W3ZrSi5 (Cm); rev-vdW-DF2; formation energy from the elements: -0.2 eV/atom
AuAg2In (Fm-3m); MACE-MPA-0 (machine-learned potential); formation energy from the elements: -0.1 eV/atom
In3Al3P4As2 (Cm); PET-OMat-S+D3(BJ) (machine-learned potential); formation energy from the elements: -0.3 eV/atom
W2TiRuO8 (Cm); LDA (remark: doubtful: it includes the strain energy of another functional's geometry); formation energy from the elements: -2.3 eV/atom
Fe2Co5Pt3 (P3m1); WC (remark: doubtful: it includes the strain energy of another functional's geometry); formation energy from the elements: 0.1 eV/atom
SnC6 (P6/mmm); r2SCAN (remark: doubtful: it includes the strain energy of another functional's geometry); formation energy from the elements: 0.2 eV/atom
FeCo3Cu3O8 (R-3m); PBE+U; formation energy from the elements: -1.1 eV/atom
InGa2As3 (Imm2); PBE; formation energy from the elements: -0.3 eV/atom
TaVSiGe (Pmm2); PBEsol; formation energy from the elements: -0.3 eV/atom
Re2MoO9 (P4/mmm); WC (remark: doubtful: it includes the strain energy of another functional's geometry); formation energy from the elements: -1.8 eV/atom
ordered SnSe1.2Te0.8 (P3m1); SevenNet-0 (machine-learned potential) (remark: doubtful: it includes the strain energy of another functional's geometry); formation energy from the elements: -0.3 eV/atom
ordered Sc0.5In0.5N (P3m1); PBEsol; formation energy from the elements: -0.9 eV/atom
HfZrTiSe6 (P3m1); LDA (remark: doubtful: it includes the strain energy of another functional's geometry); formation energy from the elements: -1.3 eV/atom
ordered Hf0.5Ti0.5O2 (I-4m2); LDA; formation energy from the elements: -3.7 eV/atom; vs experimental value: HfTiO4 (orthorhombic alpha-PbO2 type, disordered, Pbcn): formation enthalpy -2034 kJ/mol (powder, 298 K, oxide-melt solution calorimetry with tabulated oxide enthalpies)
Ga2NAs (R3m); MACE-MPA-0 (machine-learned potential); formation energy from the elements: -0.1 eV/atom
ZrRuN2 (P-3m1); PET-OMat-S (machine-learned potential); formation energy from the elements: -0.5 eV/atom
W2Mn3As4 (P6_3/mmc); PBE; formation energy from the elements: 0.1 eV/atom
Sc5TiN6 (P-3m1); PBE; formation energy from the elements: -1.9 eV/atom
ZrTiN2 (R-3m); PBE (remark: doubtful: it includes the strain energy of another functional's geometry); formation energy from the elements: -1.7 eV/atom
In2AlP2As (Imm2); MACE-MPA-0 (machine-learned potential); formation energy from the elements: -0.3 eV/atom
MgCd5O6 (Cm); PBE; formation energy from the elements: -1.3 eV/atom
ordered NaTa0.5Nb0.5O3 (R3); r2SCAN; formation energy from the elements: -2.9 eV/atom
CuIn2O4 (Fd-3m); LDA (remark: doubtful: it includes the strain energy of another functional's geometry); formation energy from the elements: -1.4 eV/atom
Zr3Si3N8 (P-6); MACE-MPA-0 (machine-learned potential); formation energy from the elements: -1.1 eV/atom
Rh2CoNiAl4 (P4/mmm); PBEsol; formation energy from the elements: -0.8 eV/atom
Nb4CN3 (Pm-3m); PBE (remark: doubtful: it includes the strain energy of another functional's geometry); formation energy from the elements: -0.9 eV/atom
ordered CdSe0.5Te0.5 (P3m1); r2SCAN; formation energy from the elements: -0.6 eV/atom
GaB5N5As (P3m1); LDA (remark: doubtful: it includes the strain energy of another functional's geometry); formation energy from the elements: -0.5 eV/atom
ZnSnN2 (zinc tin nitride) (Pca2_1); r2SCAN; formation energy from the elements: 0.0 eV/atom
Al2NbRu3 (P4/mmm); PBEsol; formation energy from the elements: -0.6 eV/atom
BaMg4 (I4/mmm); PET-OMat-S (machine-learned potential); formation energy from the elements: 0.0 eV/atom
HfWTi2O8 (Pm); vdW-DF-C09; formation energy from the elements: -3.1 eV/atom